silica (SiO2) (space group #70) | r²SCAN | volume per atom 12 Å^3/atom [measured: SiO2 (P3121): volume = 12.62 Å³/atom (diffraction)]
BeCo2O4 (space group P63mc) | r²SCAN | volume per atom 8 Å^3/atom
ZnSr2As2 (space group #72) | r²SCAN+rVV10 | volume per atom 27 Å^3/atom
WNbC2 (space group #25) | r²SCAN | volume per atom 11 Å^3/atom
BeTeO4 (space group #82) | r²SCAN | volume per atom 15 Å^3/atom
SnPtCa (space group #216) | r²SCAN | volume per atom 24 Å^3/atom
SnLi3Ge2 (space group #88) | rev-vdW-DF2 | volume per atom 19 Å^3/atom
AgHg3Ti3NbO12 (space group R3) | r²SCANh | volume per atom 12 Å^3/atom
silicon nitride (Si3N4) (space group #10) | r²SCAN | volume per atom 11 Å^3/atom [measured: Si3N4 (P63/m): volume = 10.39 Å³/atom (150 K, diffraction)]
Tl4Os7ThPr22 (space group #36) | r²SCAN | volume per atom 30 Å^3/atom
MgNdSb2 (space group #57) | optB86b-vdW | volume per atom 27 Å^3/atom
Ag2TiC (space group #139) | r²SCAN | volume per atom 14 Å^3/atom
AlCo2B2 (space group #139) | r²SCAN | volume per atom 9 Å^3/atom
titanium dioxide (TiO2) (space group #150) | HSE | volume per atom 10 Å^3/atom [measured: TiO2 (P42/mnm): volume = 10.38 Å³/atom (diffraction)]
SnTa2MoS6 (space group P6322) | GGA-PBEsol | volume per atom 20 Å^3/atom
Al5ScN5 (space group #156) | r²SCAN | volume per atom 11 Å^3/atom